Computed values

Task: estimate the PET-OMat-S (machine-learned potential) result for MoRuIrO6 in No. 156 ((0001) plane strained biaxially by -3.6%, remaining dimensions unchanged).
Answer: energy difference ΔE with respect to the unstrained lattice 53.22 meV per atom and direction-averaged in-plane stress σip (positive for tension) -26.30 GPa

Q: What does HSE give for ZrSn3Se6Te2 in No. 156 (cell parameters taken from ZrPt3Se6Te2)?
A: The computed VBM–CBM gap is 0.00 eV.

Q: What does GGA-PBEsol give for BaPbTiNbO6 in No. 139 (pressure: 1.5 GPa)?
A: The density of states N(E) averaged over approximately EF ± 0.4 eV is 0.228 states/eV per atom.

Task: estimate the rMS-RPBEl result for Au2CuPbTe4 in No. 121.
Answer: density of states N(E) averaged over approximately EF ± 0.2 eV 0.500 states/eV per atom

Q: What does HSE06+BSE give for BaSrGa2F10 in No. 5?
A: The exciton binding energy (lowest direct state) is 2.180 eV, the lowest dipole-allowed exciton energy is 6.388 eV and the n_BSE(589 nm) is 1.503.

Q: What does PET-OMat-S (machine-learned potential) give for Re3Fe2Ni2 in Imm2 (at 15 GPa)?
A: The cell volume per atom is 12.1 Å^3/atom.

In the lab, unstrained V3Pt (Pm-3n) shows a volume of 13.95 Å³/atom (diffraction).
Q: What does MACE-MPA-0 (machine-learned potential) give for A15 V3Pt in Pm-3n (-3% uniaxial strain along [111])?
A: The cell volume per atom is 13.7 Å^3/atom.

Task: estimate the HSE result for ScO2 in C2/m (-2.4% biaxial strain in the (001) plane).
Answer: computed Eg (direct) 5.338 eV and direction-averaged in-plane stress σip (positive for tension) -8.694 GPa

Task: estimate the MACE-MPA-0+D3(BJ) (machine-learned potential) result for Ga6As5Sb in No. 156.
Answer: Voigt–Reuss–Hill shear modulus 32.65 GPa, polycrystalline Young's modulus (Hill) 84.39 GPa, stiffness matrix element C11 117.0 GPa, stiffness matrix element C12 44.58 GPa, stiffness matrix element C13 38.92 GPa and stiffness matrix element C33 130.6 GPa

Task: estimate the r²SCAN result for Ni3AlZn2Ga in No. 12 (biaxial ε∥ = -2.4%, (010) plane).
Answer: lattice parameter along the a axis 5.515 Å, lattice parameter b 8.132 Å, lattice constant c 4.795 Å, ρ_calc 7.596 g/cm3, mean nearest-neighbor separation 2.399 Å and shortest bond length from Zn to its first coordination sphere 2.397 Å

Task: estimate the r²SCAN result for MgMn2Hg2Te5 in No. 44.
Answer: E_f -0.51 eV atom⁻¹

Task: estimate the HSE result for LaNiO2 in P4/mmm (at 10 GPa).
Answer: computed VBM–CBM gap 0.00 eV